{"compound": "Cs2CuO2", "space_group": "I4/mmm", "method": "r2SCAN", "largest atomic moment [μB]": 0.40, "magnetisation [T]": 0.00}
{"compound": "LiEuAs", "space_group": "P63/mmc", "method": "r2SCAN", "largest atomic moment [μB]": 6.87, "magnetisation [T]": 1.22, "size of the spin polarisation at Fermi level [%]": 100, "lead of parallel spins over the best other order [meV per magnetic atom]": 13}
{"compound": "Mn2Ca3Tl4S7", "space_group": "P3m1, No. 156", "method": "r2SCAN", "largest atomic moment [μB]": 4.06, "magnetisation [T]": 0.00, "lead of parallel spins over the best other order [meV per magnetic atom]": -231}
{"compound": "rubidium copper trifluoride (RbCuF3)", "space_group": "C222_1, No. 20", "method": "r2SCAN", "largest atomic moment [μB]": 0.74, "magnetisation [T]": 0.00, "lead of parallel spins over the best other order [meV per magnetic atom]": -23}
{"compound": "MnLaSrO4", "space_group": "Cmcm, No. 63", "method": "r²SCAN+U", "remark": "the magnetic order is undecided", "largest atomic moment [μB]": 3.36, "magnetisation [T]": 0.49, "size of the spin polarisation at Fermi level [%]": 100, "lead of parallel spins over the best other order [meV per magnetic atom]": 2, "lab value": "MnLaSrO4 (alloy, I4/mmm): ordered moment 3.3 μB (for Mn, powder neutron diffraction)"}
{"compound": "VSiN2", "space_group": "R-3m, No. 166", "method": "r2SCAN", "largest atomic moment [μB]": 1.82, "magnetisation [T]": 0.00, "lead of parallel spins over the best other order [meV per magnetic atom]": -443}
{"compound": "ZrCoLi2O4", "space_group": "I-4m2, No. 119", "method": "r2SCAN", "largest atomic moment [μB]": 2.49, "magnetisation [T]": 0.00, "lead of parallel spins over the best other order [meV per magnetic atom]": -122}
{"compound": "V3Fe2SiC3", "space_group": "P4/mmm", "method": "r2SCAN", "largest atomic moment [μB]": 1.63, "magnetisation [T]": 0.00, "size of the spin polarisation at Fermi level [%]": 0.0, "lead of parallel spins over the best other order [meV per magnetic atom]": -48.4}
{"compound": "WF3", "space_group": "Im-3", "method": "r²SCAN+U+rVV10", "largest atomic moment [μB]": 1.50, "magnetisation [T]": 0.00, "lead of parallel spins over the best other order [meV per magnetic atom]": -18.3}
{"compound": "CrKF4", "space_group": "Cmcm, No. 63", "method": "r²SCAN+U", "largest atomic moment [μB]": 2.37, "magnetisation [T]": 0.00, "lead of parallel spins over the best other order [meV per magnetic atom]": -20}
{"compound": "FeH3", "space_group": "Pm-3m", "method": "r2SCAN", "largest atomic moment [μB]": 2.05, "magnetisation [T]": 0.00, "size of the spin polarisation at Fermi level [%]": 0.0, "lead of parallel spins over the best other order [meV per magnetic atom]": -37}
{"compound": "Ni5EuH4", "space_group": "Cmmm, No. 65", "method": "r2SCAN", "remark": "the magnetic order is undecided", "largest atomic moment [μB]": 6.47, "magnetisation [T]": 0.75, "size of the spin polarisation at Fermi level [%]": 42, "lead of parallel spins over the best other order [meV per magnetic atom]": -4}